Simulation summary

Ti2HfN3 (Immm) was studied in GGA-PBEsol, where its crystallographic density D_x equals 8.68 g/cm^3, its decomposition energy ΔE_d (compound minus competing phases) equals 34 meV atom⁻¹ and its density of states at the Fermi energy equals 0.39 per eV per atom.
ZrMoO4 (P2/c) was studied in r²SCAN+U, where its incompressibility equals 210 GPa.
Within r²SCAN, a B_i center in Zr10Si3Sb3 (P-62m) is found to have a binding energy E_b of one inserted B atom of 2.02 eV, a V(host + one B atom) − V(host) of 1.4 Å³ and a B-induced change in net cell magnetic moment (one atom added) of 0.00 μB.
In the lab, ZnCd2Se3 (alloy, P63mc) shows a band gap of 1.99 eV (295 K, photoluminescence). Within HSE, ZnCd2Se3 (Imm2) is found to have a calculated lowest direct bandgap of 1.67 eV and a calculated band gap including spin-orbit coupling of 1.55 eV.
OsAsSe (P2_1/c) was studied in r²SCAN, where its incompressibility equals 166 GPa.
Measurements on InTm3N (Pm-3m) find a volume of 20.87 Å³/atom (diffraction). Within r²SCAN, inverse perovskite InTm3N is found to have an average volume per atom of 20.8 Å3/atom.
Within r²SCAN, Cu3Ti2 (P4/nmm) is found to have an incompressibility of 150 GPa.
Within HSE06+D3, HoIn7Sb24S48 (Cm) is found to have an E_f of -0.34 eV atom⁻¹.
Within GGA-PBEsol, CoMn3Si4 (R3) is found to have an average volume per atom of 11.0 Å3/atom.
Within r²SCAN, Ir as a dilute alloying solute in Zr4YN6 (Cmcm) is found to have an Ir solution enthalpy of 2.76 eV, an enthalpy of solution of Ir at saturation of 2.83 eV and a change in supercell volume due to one Ir atom of -5.8 Å³.
Sn3Cd3Sm2 (Pmmm) was studied in r²SCAN+rVV10, where its crystallographic density D_x equals 8.48 g/cm^3, its decomposition energy ΔE_d (compound minus competing phases) equals 3 meV atom⁻¹ and its density of states at the Fermi energy equals 0.39 per eV per atom.
Within r²SCAN, ZnIr5Mg2B2 (P4/mbm) is found to have an average volume per atom of 12.9 Å3/atom.
wurtzite-derived Mg2SbN3 (Cmc21) was studied in HSE, where its calculated lowest direct bandgap equals 2.70 eV and its calculated band gap including spin-orbit coupling equals 2.70 eV.
Within r²SCAN, Ba4OF6 (P4_2/nmc) is found to have a crystallographic density D_x of 4.76 g/cm^3, a decomposition energy ΔE_d (compound minus competing phases) of 25 meV atom⁻¹ and a cohesive energy of the solid of 5.38 eV atom⁻¹.
RuMn3Ta2 (P6_3/mmc) was studied in r²SCAN, where its E_f equals -0.18 eV atom⁻¹.
Co5Fe6Mn (Cmmm) was studied in r²SCAN, where its shear modulus equals 101 GPa and its tensile modulus equals 255 GPa.
Within r²SCAN, Ga3YSrO7 (Cmm2) is found to have a crystallographic density D_x of 5.01 g/cm^3, a decomposition energy ΔE_d (compound minus competing phases) of 30 meV atom⁻¹ and a cohesive energy of the solid of 5.53 eV atom⁻¹.
Within r²SCAN, Ca2Ac (P-3m1) is found to have an average volume per atom of 43.8 Å3/atom.
Within HSE, ordered VSe0.9375S0.0625 (Fmm2) is found to have a calculated band gap E_g of 2.40 eV.
the Rh3HfGe2(10-12) surface (P6_3/mmc) was studied in r²SCAN, where its vacuum work function equals 4.30 eV.
Within r²SCAN, VNaO2F2 (P2_1) is found to have a crystallographic density D_x of 3.16 g/cm^3, a decomposition energy ΔE_d (compound minus competing phases) of -26 meV atom⁻¹ and a cohesive energy of the solid of 5.00 eV atom⁻¹.
Sc3GeS2 (Immm) was studied in r²SCAN+rVV10, where its average volume per atom equals 18.7 Å3/atom.
A Si_i center in Ti2SiC (P6_3/mmc) was studied in r²SCAN (remark: sensitive to the k-mesh, with the framework broken), where its binding energy E_b of one inserted Si atom equals -1.23 eV.
WRbCl6 (C2/c) was studied in r²SCAN, where its E_f equals -1.41 eV atom⁻¹.